Calculated properties

r2SCAN run on AgCu₂Ir (P-3m1), treated as non-magnetic finished: average volume per atom = 14 Å3/atom
r²SCAN+rVV10 run on Mg₁₀Bi₂Te₇ (Imm2) finished: average volume per atom = 33 Å3/atom
r2SCAN run on Ru₃Ge (P2₁) finished: average volume per atom = 14 Å3/atom
r2SCAN run on PtIr₂RuW (P2₁/m) finished: average volume per atom = 14 Å3/atom
r2SCAN run on Mn₂KP₂ (I4/mmm) finished: average volume per atom = 21 Å3/atom
r2SCAN run on lithium borocarbide (F-43m) finished: average volume per atom = 6 Å3/atom
r2SCAN run on Al₂Ru₃MnZr₆O₂ (P4mm) finished: average volume per atom = 16 Å3/atom
r²SCAN+rVV10 run on IrN₂O₇ (P2₁) finished: average volume per atom = 11 Å3/atom
r2SCAN run on Mg₃Sr₂O₅ (Pmmn) finished: average volume per atom = 13 Å3/atom
r2SCAN run on MoV (Imma) finished: average volume per atom = 14 Å3/atom
r2SCAN run on Cs2Au2CdBi2 (I4/mmm) finished: average volume per atom = 41 Å3/atom
r²SCAN+rVV10 run on WRuO₅ (P2₁) finished: average volume per atom = 11 Å3/atom
r²SCAN+rVV10 run on In₂SbTe₂ (P-3m1) finished: average volume per atom = 35 Å3/atom
r²SCAN+rVV10 run on Ti₂SiS₅ (P1) finished: average volume per atom = 20 Å3/atom
r²SCAN+rVV10 run on TiPbO₄ (Pbca) finished: average volume per atom = 12 Å3/atom
r²SCAN+U run on Mn2O3 (Pbca) finished: average volume per atom = 11 Å3/atom [expt.: volume = 10.43 Å³/atom (diffraction)]